Calculated properties

Ta2GaC MAX phase, molybdenum substitutional on tantalum, on 1 of 16 sublattice sites
functional: r²SCAN+rVV10
electronic DOS in a window of about ±0.4 eV centered on the Fermi energy: 0.341 states/eV per atom

V3CoNi2Si3 (P3m1)
functional: MACE-MPA-0 (machine-learned potential)
frequency of the lowest Γ-point optical mode (negative values denote imaginary frequencies): 66.16 cm⁻¹

rhombohedral MgMn2F6 (#148)
functional: r²SCAN+rVV10
net magnetic moment μ: 1.1 Bohr magnetons per atom

rhombohedral Ga7Te10 (#155)
functional: DFT-LDA
remark: doubtful: it includes the strain energy of another functional's geometry
E_f: -0.3 eV/atom
expt.: formation enthalpy = -958 kJ/mol, or -0.584 eV per atom (relying on a tabulated enthalpy of Ga₂Te₃, at 298 K, by the electromotive force method)

orthorhombic Ca2Zn3GaGe4 (#21), cadmium substitutional on zinc (4-fold site), on 1 of 9 sublattice sites
functional: hybrid DFT (HSE06)
substitution energy E_sub: 0.3 eV

cubic SrTiO3 (Pm-3m), As substituting for O, 1 in 24
functional: hybrid DFT (HSE06)
remark: doubtful: it includes the strain energy of another functional's geometry
substitution energy E_sub: 9.6 eV

tetragonal MgPt2Al (#123)
functional: DFT-LDA
electronic DOS in a window of about ±0.2 eV centered on the Fermi energy: 0.279 states/eV per atom
average electron speed at the Fermi level: 7.103 10⁵ m/s

trigonal Hf8Al2C3N3 (#164), oxygen substitutional on nitrogen (site 2 of 2), on 1 of 9 sublattice sites
functional: DFT (r2SCAN)
substitution energy E_sub: -0.7 eV

trigonal Al2BP2As (#156)
functional: DFT (r2SCAN)
theoretical largest energy gap near the Fermi level: 1.365 eV
theoretical gap between the highest occupied and lowest unoccupied levels: 1.365 eV

tetragonal K2MnCl4Br2 (#139)
functional: GW (G₀W₀@r²SCAN)
theoretical largest energy gap near the Fermi level: 2.693 eV
theoretical gap between the highest occupied and lowest unoccupied levels: 2.693 eV

Sc3RuPt2 (P4/mmm), neutral Ru-on-Pt antisite, 24-atom cell
functional: r²SCAN+rVV10
electronic DOS in a window of about ±0.4 eV centered on the Fermi energy: 0.367 states/eV per atom

Zr2O (P42/mnm), (001) surface, 4.9 Å film
functional: hybrid DFT (HSE06)
workfunction: 3.3 eV